PbTiO2Se (space group Pmm2) | PBEsol | V/N 17.5 Å3/atom
InSi2PO8 (space group I-4m2) | PBEsol | V/N 9.7 Å3/atom
AlCu (space group P-6m2) | MACE-MPA-0 (machine-learned potential) | V/N 13.5 Å3/atom [experiment: AlCu (C2/m): volume 14.03 Å³/atom (diffraction)]
Si5C7 (space group Cm), under biaxial strain of +0.5% in the (010) plane | SevenNet-l3i5 (machine-learned potential) | V/N 11.0 Å3/atom
ordered Na0.5Li0.5Te (space group P3m1) | SevenNet-l3i5 (machine-learned potential) | V/N 28.6 Å3/atom
PbTiO3 (space group P4mm), under biaxial strain of +3.6% in the (001) plane | LDA | V/N 12.4 Å3/atom [experiment: unstrained PbTiO3 (P4mm): volume 12.66 Å³/atom (90 K, diffraction)]
Li2FeTe2 (space group P-4m2), under biaxial strain of -1% in the (001) plane | SevenNet-l3i5 (machine-learned potential) (remark: not the ground state) | V/N 25.4 Å3/atom
Sn8STe7 (space group Pmmm) | optB88-vdW | V/N 32.8 Å3/atom
TiMoCN (space group R3m) | PET-MAD-S 1.6 (machine-learned potential) | V/N 10.0 Å3/atom
CuGaO2 (space group Cmc2_1) | PET-OMat-S (machine-learned potential) | V/N 12.0 Å3/atom [experiment: CuGaO2 (R-3m): volume 11.32 Å³/atom (diffraction)]
NaCdSb (space group Pnma), under biaxial strain of +1.2% in the (100) plane | r²SCAN+D3(BJ) | V/N 26.6 Å3/atom
V2GeO (space group Cmmm), pressure: 12 GPa | PBEsol | V/N 11.3 Å3/atom
ZnSe (space group P6_3mc) | PBE | V/N 23.6 Å3/atom [experiment: ZnSe (F-43m): volume 22.76 Å³/atom (diffraction)]
NbCo2Ge (space group Fm-3m), at 8 GPa | CHGNet 0.3.0 (machine-learned potential) | V/N 12.8 Å3/atom
Cs4BiTaCl12 (space group R-3m) | WC | V/N 29.8 Å3/atom
HfVO4 (space group Cmmm) | PBEsol | V/N 11.0 Å3/atom
Ru6Ge2Si (space group P-6), under biaxial strain of +1% in the (0001) plane | PBEsol | V/N 14.0 Å3/atom
VOCl (space group Pmmn), +2.25% biaxial strain in the (001) plane | rev-vdW-DF2 | V/N 16.4 Å3/atom [experiment: unstrained VOCl (Pmmn): volume 16.44 Å³/atom (diffraction)]
ordered W0.5Mo0.5 (space group Cmmm), under biaxial strain of +2% in the (001) plane | MACE-MPA-0 (machine-learned potential) | V/N 16.2 Å3/atom
wolframite-type ScTaO4 | SevenNet-l3i5 (machine-learned potential) | V/N 12.0 Å3/atom
LiCrS2 (space group C2/m) | SevenNet-l3i5 (machine-learned potential) | V/N 15.9 Å3/atom [experiment: LiCrS2 (P-3m1): volume 15.57 Å³/atom (diffraction)]
Mn2SeTe (space group P-6m2) | PBE | V/N 21.1 Å3/atom
ordered Ba0.5Ca0.5HfO3 (space group P4/mmm), pressure: 10 GPa | r2SCAN | V/N 13.3 Å3/atom
Sc2GaAl3N6 (space group Cm) | MACE-MPA-0 (machine-learned potential) | V/N 12.1 Å3/atom